Benchmark for TaIr (Pmma)

Volume
- calculated, DFT (PBE): 16.13 Å³/atom
- calculated, r2SCAN meta-GGA: 15.85 Å³/atom
- calculated, r2SCAN+SOC: 15.84 Å³/atom
- calculated, SevenNet-l3i5 (machine-learned potential): 16.18 Å³/atom
- calculated, MACE-MPA-0 (machine-learned potential): 16.15 Å³/atom
- calculated, SevenNet-0 (machine-learned potential): 16.19 Å³/atom
- calculated, r2SCAN+rVV10: 15.71 Å³/atom
- calculated, PET-OMAD-S (machine-learned potential): 15.62 Å³/atom
- calculated, HSE06 hybrid DFT: 15.78 Å³/atom
- calculated, DFT (PBEsol): 15.62 Å³/atom
- measured: 15.47 Å³/atom (diffraction)